Computed values

* ullmannite-type IrSbSe [P213]: N12 mean electronic dielectric constant ε_∞ 18.25, long-wavelength refractive index n_∞ averaged over polarisation directions 4.272, n_e − n_o 0.000
* Mg3LaAl8 [P3m1]: DFT (PBEsol) ρ(300 K) 22.0 μΩ-cm
* rock-salt TiC [Fm-3m], +1% uniaxial strain along [110]: DFT (PBEsol) lowest zone-centre optic mode frequency (negative when imaginary) 524.6 1/cm
* CaF2 [Fm-3m], -2.25% uniaxial strain along [111], other dimensions held: HSE12s calculated band gap 10.08 eV; vs lab value: unstrained CaF2 (Fm-3m): band gap = 12.0 eV
* NaIn2GaI4 [P2/m], +1.5% uniaxial strain along [001]: r2SCAN meta-GGA lattice constant a 8.157 angstrom, b 4.718 angstrom, c 8.520 angstrom, ρ_calc 4.444 g/cm3, average nearest-neighbor distance 3.329 angstrom, shortest In nearest-neighbour distance 3.465 angstrom
* AlGaN2 [R-3m]: DFT (PBEsol) calculated direct band gap 2.747 eV
* NaAlSe2 [C2]: DFT-LDA mean atomic volume 34.6 Å^3/atom; vs lab value: NaAlSe2 (C2/c): volume = 24.88 Å³/atom (diffraction)
* Na3AlP2 [Ibam]: r2SCAN meta-GGA calculated band gap 1.87 eV
* Ca3AlO [Pm-3m]: DFT (PBEsol) lowest zone-centre optic mode frequency (negative when imaginary) 147.6 1/cm
* Sb2CrO2Se3 [I4/mmm]: HSE06 hybrid DFT magnetic moment 0.37 Bohr magnetons per atom
* Y2SeOF2 [P4mm]: CAM-B3LYP calculated band gap 5.21 eV
* rhombohedral LaAlO3, -1.5% biaxial strain in the (0001) plane: r2SCAN+D3(BJ)-ATM lowest zone-centre optic mode frequency (negative when imaginary) -59.16 1/cm, mean electronic dielectric constant ε_∞ 4.428, long-wavelength refractive index n_∞ averaged over polarisation directions 2.104, n_e − n_o -0.006; vs lab value: unstrained LaAlO3 (R-3c): refractive index = 2 (at 1240 nm, spectroscopic ellipsometry); unstrained LaAlO3 (perovskite, R-3c): electronic permittivity = 4.51 (single crystal, FTIR reflectivity with factorized TO-LO fit)
* ZnTa2O6 [C2]: DFT (PBEsol) aggregate shear-wave velocity V_S 2.630 km s⁻¹, Debye temperature Θ_D from the average sound velocity 377.8 K
* LaBrClI [Pm]: HSE06 hybrid DFT mean atomic volume 32.4 Å^3/atom
* SrCu2O2 [I41/amd], +2% uniaxial strain along [001], other dimensions held: DFT (PBEsol) strain energy 3.592 meV/atom, σ (uniaxial, tension positive) 3.861 GPa
* In3AlSbAs3 [Pmm2]: r2SCAN meta-GGA mean atomic volume 28.6 Å^3/atom
* MgZn4Se3Te2 [R3m]: HSE06 hybrid DFT lattice constant a 4.187 angstrom, c 51.83 angstrom, ρ_calc 4.925 g/cm3, average nearest-neighbor distance 2.529 angstrom, shortest Te nearest-neighbour distance 2.616 angstrom, longest center-to-vertex distance in the Te coordination polyhedron 2.789 angstrom
* Hg3NCl3 [Pm]: SOGGA (remark: doubtful) directional harmonic mean hole mass ⟨1/m_h*⟩⁻¹ 1.192 m0
* BaSnN2 [P4/nmm]: r2SCANh mean atomic volume 17.7 Å^3/atom
* tetragonal BaNi2P4: BEEF-vdW density of electronic states g(E) within roughly 0.2 eV on either side of the Fermi level 0.424 states/eV per atom
* MnGe4 [Im-3m]: PBEsol+DMFT long-time d-shell moment in the paramagnet (maximum over sites) 2.225 μB, largest equal-time local magnetic moment of any d shell 2.738 μB
* InGaO3 II, -1.5% uniaxial strain along [11-20]: DFT (PBEsol) (remark: without LO-TO splitting) top zone-centre optical mode 650 1/cm
* CuAgCd2Ga2Se6 [P1]: HSE06 hybrid DFT calculated band gap 0.79 eV
* rock-salt HfN, +5.4% shear strain between [110] and [001]: SG4 density of electronic states g(E) within roughly 0.2 eV on either side of the Fermi level 0.285 states/eV per atom, mean Fermi velocity ⟨v_F⟩ 11.08 10⁵ m/s, direction-averaged Drude plasma frequency 9.241 eV, direction-averaged resistivity scaling figure of merit (ρ_0λ) 6.714 10⁻¹⁶ Ω m², shearing stress (τ) 6.510 GPa; vs lab value: HfN (Fm-3m): plasma energy = 7.3 eV (film, 295 K, Drude-Lorentz fit to published optical spectra)